UNiBi2 (P4/nmm) by r2SCAN meta-GGA (remark: not the ground state) → density of states within about 0.2 eV of the Fermi energy 0.686 states/eV per atom, spin polarisation of the electronic states near the Fermi level 34.47 %, highest spin magnetic moment among all atomic sites 2.532 μ_B
Mg3Lu4Al (P4/mmm), +1.2% biaxial strain in the (001) plane by r2SCAN meta-GGA → V/N 25 A^3/atom
Al3Ga4P2As5 (Imm2, no. 44), under an applied pressure of 3 GPa by HSE06 hybrid DFT → longest P–X distance (X = first-shell neighbor) 2.366 angstrom, ΔV/V -3.438 %
Bi2CaHg2Na2 (R-3m, no. 166) by vdW-DF-C09 → softest optical mode frequency at q = 0 (negative if unstable) 42.17 cm-1
In2AlSe3 (P1, no. 1), +3.6% axial strain in the [010] direction by r2SCAN+D3(BJ) → strain energy 7.360 meV atom⁻¹, uniaxial stress (tension positive) 2.354 GPa
Nb2GeO6 (C2/c, no. 15) by MACE-MPA-0 (machine-learned potential) → V/N 13 A^3/atom
Al8Cr (I4/mmm, no. 139) by PBEsol+SOC → total magnetic moment per atom 0.3 μB per atom
SnTa2O6 (C2/m, no. 12), (001) plane strained biaxially by -2.4%, remaining dimensions unchanged by r2SCAN meta-GGA → average nearest-neighbor distance 1.934 angstrom, minimum first-shell distance around Sn 2.437 angstrom, longest Sn–X distance (X = first-shell neighbor) 2.450 angstrom
Cs2PdF3I (Amm2) by HSEsol → calculated band gap Eg 2.5 eV
Ca3SbBrCl2 (P4/mmm) by DFT-LDA → effective mass of electrons 0.40 m₀
Zn4CdMgSe6 (Cm, no. 8) by HSE06 hybrid DFT → calculated min. direct gap 2.392 eV
Pb2V3TiGe2 (P3m1, no. 156) by PET-OMat-S (machine-learned potential) → V/N 19 A^3/atom
In2NSb (R3m, no. 160) by MS2 → density of states within about 0.2 eV of the Fermi energy 0.313 states/eV per atom, mean Fermi velocity ⟨vF⟩ 4.927 10⁵ m/s
PdY (Pm-3m, no. 221) by r2SCAN meta-GGA → B0 97 GPa
AlGa2P2As (I4/mmm, no. 139) by BEEF-vdW → V/N 18 A^3/atom
MoBi2O6 (Aea2, no. 41) by PET-OMat-S (machine-learned potential) → V/N 15 A^3/atom; vs experimental value: MoBi2O6 (Pca21): volume = 13.64 Å³/atom (diffraction)
Ba3GeAlSn2 (Imm2, no. 44), -4.5% axial strain in the [100] direction by MS-PBEl → density of states within about 0.2 eV of the Fermi energy 0.513 states/eV per atom
GaNi4Sc5 (P4/mmm, no. 123) by r2SCAN meta-GGA (remark: doubtful) → density of states within about 0.2 eV of the Fermi energy 0.607 states/eV per atom
monoclinic wolframite-type WCuO4 (P2/c, no. 13) by DFT-LDA (remark: not the ground state; doubtful) → formation energy from the elements -1.9 eV/atom; vs experimental value: WCuO4 (P-1): formation enthalpy = -1105 kJ/mol, or -1.9088 eV/atom (298 K)
Cd5V4O12 (C2/c, no. 15), cell parameters taken from V4Mn5O12 by mBEEF → total magnetic moment per atom 0.3 μB per atom
Al2Ba3Ge2 (Immm, no. 71) by PET-MAD-S 1.6 (machine-learned potential) → V/N 32 A^3/atom
Sr3TeS6 (C2/m, no. 12) by SCAN0 (remark: doubtful) → calculated min. direct gap 1.734 eV
Al2HfF8 (C2/m, no. 12), (010) plane strained biaxially by +2%, remaining dimensions unchanged by GW (G0W0 from HSE06) → calculated band gap Eg 6.6 eV
PdSe (R-3m) by SCAN → density of states within about 0.2 eV of the Fermi energy 0.526 states/eV per atom, mean Fermi velocity ⟨vF⟩ 6.741 10⁵ m/s
SnCdPb2S4 (P4mm, no. 99), (001)-plane biaxial strain: +0.5% by BEEF-vdW → V/N 26 A^3/atom
Ta2Se3 (P21/m), -0.75% biaxial strain in the (100) plane by HISS → calculated band gap Eg 0.0 eV
HgCrO2 (R-3m, no. 166) by TM → total magnetic moment per atom 0.6 μB per atom
Al4CdSb4O (R3m, no. 160) by HSE06 hybrid DFT → calculated min. direct gap 0.536 eV, directional harmonic mean hole mass ⟨1/mh*⟩⁻¹ 0.221 m₀
MgLa2Cu3Al4 (P-4m2) by r2SCAN meta-GGA → V/N 20 A^3/atom
In6AsN5 (P31m, no. 157) by PBEsol0 → calculated min. direct gap 1.071 eV
Ag3Pt2Sc2Hf (Amm2, no. 38), under an applied pressure of 20 GPa by r2SCAN+SOC → density of states within about 0.2 eV of the Fermi energy 0.488 states/eV per atom
K4Na2PBi (P-6m2, no. 187) by mTASK → effective mass of electrons 0.32 m₀